First-principles data

r2SCAN+D3(BJ) gives cubic diarsenic trioxide a theoretical density of 4.048 g/cm³. Experimentally, it has a density of 3.87 g/cm³ (arsenolite, 298 K, X-ray density). PBE+D3(BJ) gives MoSSe [P3m1, trigonal] a theoretical density of 6.213 g/cm³, a mean NN distance of 2.454 Å, a unit-cell parameter a of 3.211 Å, a lattice parameter c of 24.78 Å and a Mo-site bond length averaged over the 6 nearest neighbours of 2.464 Å. As measured, MoSSe (P3m1) has a = 3.25 Å (film, 1 layer, 13 K, STM height profile). PBEsol gives TiP-type HfP [P63/mmc] a theoretical density of 9.930 g/cm³, a mean NN distance of 2.567 Å, a unit-cell parameter a of 3.627 Å, a lattice parameter c of 12.30 Å and a Hf-site bond length averaged over the 6 nearest neighbours of 2.599 Å. In experiments on HfP (P63/mmc), the density is 9.78 g/cm³ (X-ray) and a = 3.65, c = 12.37 Å (hexagonal). r2SCAN predicts that K₅Sr₂Bi₃ [I4/mmm, tetragonal] has a theoretical density of 3.777 g/cm³, a mean NN distance of 3.600 Å, a unit-cell parameter a of 5.807 Å, a lattice parameter c of 26.02 Å and a mean radius of the first coordination shell around the potassium site of 3.904 Å. PBEsol gives Au₃As [Pm3̄m, cubic] a theoretical density of 15.67 g/cm³, a mean NN distance of 2.922 Å, a unit-cell parameter a of 4.133 Å and an Au-site bond length averaged over the 12 nearest neighbours of 2.922 Å. PBEsol predicts that InBPSb [Pmm2] has a theoretical density of 5.477 g/cm³, a mean NN distance of 2.198 Å, a unit-cell parameter a of 3.241 Å, a b-axis length of 3.981 Å, a lattice parameter c of 6.541 Å and a B-site bond length averaged over the 4 nearest neighbours of 2.147 Å. PBEsol predicts that ZB indium(III) phosphide (ε_[001] = +0.8%, uniaxial) has a theoretical density of 4.750 g/cm³, a mean NN distance of 2.549 Å, a minimum distance from P to its nearest neighbors of 2.549 Å, a longest center-to-vertex distance in the P coordination polyhedron of 2.549 Å and an average strain perpendicular to the loading direction of -0.283 %. As measured, unstrained InP (cubic, F-43m) has a density of 4.79 g/cm³. PBE gives carbon dioxide [Cc, monoclinic] a theoretical density of 3.005 g/cm³, a mean NN distance of 1.394 Å, a unit-cell parameter a of 4.088 Å, a b-axis length of 7.021 Å, a lattice parameter c of 6.781 Å and a conventional unit cell angle β of 91.45 degrees. In experiments on CO2 (solid, Pa-3), the density is 1.54 g/cm³ (194.7 K, initial density of shock-experiment sample). r2SCAN+rVV10 predicts that ScBN₂ [Pmm2, orthorhombic] has a theoretical density of 3.381 g/cm³, a mean NN distance of 1.612 Å, a unit-cell parameter a of 2.767 Å, a b-axis length of 5.185 Å, a lattice parameter c of 5.737 Å and a Sc-site bond length averaged over the 3 nearest neighbours of 2.027 Å. PBEsol gives dhcp aluminum (starting from the P63/mmc structure) a theoretical density of 2.758 g/cm³, a mean NN distance of 2.834 Å, a unit-cell parameter a of 2.834 Å, a lattice parameter c of 9.343 Å and a shortest Al–X distance (X any atom) of 2.834 Å. Measurements on Al (Fm-3m) find a density of 2.7 g/cm³ (cast). PBE gives AlB2-type tungsten diboride a theoretical density of 12.85 g/cm³, a mean NN distance of 1.970 Å, a unit-cell parameter a of 3.021 Å, a lattice parameter c of 3.361 Å and a W-site bond length averaged over the 12 nearest neighbours of 2.422 Å. In experiments on WB2 (P6/mmm), a = 3.02, c = 3.05 Å (AlB2 type). In experiments on WB2 (hexagonal), the density is 12.75 g/cm³. PBEsol gives bcc indium a theoretical density of 7.380 g/cm³, a mean NN distance of 3.226 Å, a unit-cell parameter a of 3.725 Å and an In-site bond length averaged over the 8 nearest neighbours of 3.226 Å. When In (face-centred tetragonal, I4/mmm) is measured, the density is 7.31 g/cm³ (293 K). PBE+D3(BJ) predicts that BiScSTe₂ [R3m, rhombohedral] has a theoretical density of 6.546 g/cm³, a mean NN distance of 2.845 Å, a unit-cell parameter a of 4.044 Å, a lattice parameter c of 29.08 Å and a Sc-site bond length averaged over the 6 nearest neighbours of 2.786 Å. LDA gives BaAu2Se4 [I41/a] a theoretical density of 7.628 g/cm³, a mean NN distance of 2.561 Å, a unit-cell parameter a of 7.673 Å, a lattice parameter c of 12.53 Å and a Ba-site bond length averaged over the 8 nearest neighbours of 3.257 Å. PBEsol gives tetranickel nitride [P4̄3m, cubic] (+2% biaxial strain parallel to (001)) a theoretical density of 8.003 g/cm³, a mean NN distance of 1.736 Å, a minimum distance from N to its nearest neighbors of 1.736 Å, a longest center-to-vertex distance in the N coordination polyhedron of 1.736 Å and a strain perpendicular to the (001) plane of -3.811 %. PBE predicts that CsYHf₂O₆ [P4/mmm, tetragonal] has a theoretical density of 7.928 g/cm³, a mean NN distance of 2.215 Å, a unit-cell parameter a of 4.135 Å, a lattice parameter c of 8.265 Å and a Cs-site bond length averaged over the 12 nearest neighbours of 3.106 Å. PBE gives ordered Ba₀.₅Ca₀.₅ZrO₃ [Cmmm, orthorhombic] a theoretical density of 5.265 g/cm³, a mean NN distance of 2.216 Å, a unit-cell parameter a of 8.203 Å, a b-axis length of 8.340 Å, a lattice parameter c of 4.203 Å and a shortest Zr–X distance (X any atom) of 2.085 Å. PBEsol gives ordered Nb₀.₅Ta₀.₅C [R3̄m, rhombohedral] a theoretical density of 11.26 g/cm³, a mean NN distance of 2.217 Å, a unit-cell parameter a of 3.142 Å, a lattice parameter c of 15.41 Å and a Nb-site bond length averaged over the 6 nearest neighbours of 2.233 Å. PBEsol gives zinc(II) selenide [P6₃/mmc, hexagonal] a theoretical density of 6.485 g/cm³, a mean NN distance of 2.644 Å, a unit-cell parameter a of 3.749 Å, a lattice parameter c of 6.074 Å and a Zn-site bond length averaged over the 6 nearest neighbours of 2.644 Å. In the lab, ZnSe (F-43m) shows a density of 5.266 g/cm³. PBE+D3(BJ) gives TiSnS₃Se [P3m1, trigonal] a theoretical density of 4.454 g/cm³, a mean NN distance of 2.515 Å, a unit-cell parameter a of 3.556 Å, a lattice parameter c of 11.63 Å and a Ti-site bond length averaged over the 6 nearest neighbours of 2.508 Å. PBEsol predicts that ordered Ga₀.₅Al₀.₅Sb₀.₃₇₅As₀.₆₂₅ [Pm, monoclinic] has a theoretical density of 4.694 g/cm³, a mean NN distance of 2.489 Å, a unit-cell parameter a of 7.133 Å, a b-axis length of 4.124 Å, a lattice parameter c of 13.55 Å and a conventional unit cell angle β of 90.02 degrees. PBEsol gives CoMgTi₄O₈ [F4̄3m, cubic] a theoretical density of 4.521 g/cm³, a mean NN distance of 1.965 Å, a unit-cell parameter a of 8.395 Å and a Ti-site bond length averaged over the 6 nearest neighbours of 2.028 Å. PBE+D3(BJ) gives tetragonal BiOBr [P4/nmm] a theoretical density of 8.058 g/cm³, a mean NN distance of 2.620 Å, a unit-cell parameter a of 3.936 Å, a lattice parameter c of 8.109 Å and a Br-site bond length averaged over the 18 nearest neighbours of 3.625 Å. In the lab, it shows a density of 8.1 g/cm³ and a = 3.929, c = 8.115 Å (powder XRD). PBEsol gives ordered Sn₀.₂₅Ge₀.₆₂₅Si₀.₁₂₅ [Ama2, orthorhombic] a theoretical density of 5.175 g/cm³, a mean NN distance of 2.480 Å, a unit-cell parameter a of 8.305 Å, a b-axis length of 8.317 Å and a lattice parameter c of 11.68 Å. PBE predicts that Li3GaAs2Mo2O14 [P-1] has a theoretical density of 4.182 g/cm³, a mean NN distance of 1.801 Å, a unit-cell parameter a of 5.289 Å, a b-axis length of 5.509 Å, a lattice parameter c of 9.716 Å and a Ga-site bond length averaged over the 6 nearest neighbours of 1.995 Å. PBE gives PAsO₄ [Cmcm, orthorhombic] a theoretical density of 3.720 g/cm³, a mean NN distance of 1.638 Å, a unit-cell parameter a of 5.389 Å, a b-axis length of 8.158 Å, a lattice parameter c of 6.900 Å and an As-site bond length averaged over the 6 nearest neighbours of 2.185 Å. PBEsol gives BZO [I4/mcm, tetragonal] a theoretical density of 6.275 g/cm³, a mean NN distance of 2.247 Å, a unit-cell parameter a of 5.910 Å, a lattice parameter c of 8.382 Å and a mean radius of the first coordination shell around the barium site of 2.913 Å. Experiment gives BaZrO3 (Pm-3m) a density of 6.26 g/cm³ (pycnometry). PBE predicts that monoclinic potassium hexabromostannate has a theoretical density of 3.431 g/cm³, a mean NN distance of 2.822 Å, a unit-cell parameter a of 7.647 Å, a b-axis length of 8.001 Å, a lattice parameter c of 13.09 Å and a conventional unit cell angle β of 125.2 degrees. As measured, it has a = 7.435, b = 7.437 Å (single crystal, single-crystal X-ray diffraction, on the paper's own axes). As measured, K2SnBr6 (phase not stated) has a density of 3.783 g/cm³. PBEsol predicts that TiSiC2 [R3m] has a theoretical density of 3.579 g/cm³, a mean NN distance of 1.928 Å, a unit-cell parameter a of 3.170 Å, a lattice parameter c of 15.99 Å and a Ti-site bond length averaged over the 4 nearest neighbours of 2.010 Å. PBEsol gives PtCo2Si6 [Immm] a theoretical density of 6.562 g/cm³, a mean NN distance of 2.324 Å, a unit-cell parameter a of 3.813 Å, a b-axis length of 5.593 Å, a lattice parameter c of 11.43 Å and a Pt-site bond length averaged over the 8 nearest neighbours of 2.472 Å. PBEsol gives Sr₂HfSnO₆ [I4/m, tetragonal] a theoretical density of 7.072 g/cm³, a mean NN distance of 2.164 Å, a unit-cell parameter a of 5.698 Å, a lattice parameter c of 8.221 Å and a shortest Sn–X distance (X any atom) of 2.058 Å. r2SCAN predicts that KSrCO₃F [P6̄m2, hexagonal] has a theoretical density of 3.032 g/cm³, a mean NN distance of 1.832 Å, a unit-cell parameter a of 5.252 Å, a lattice parameter c of 4.716 Å and a Sr-site bond length averaged over the 2 nearest neighbours of 2.358 Å. When KSrCO3F (P-6m2) is measured, a = 5.26, c = 4.696 Å.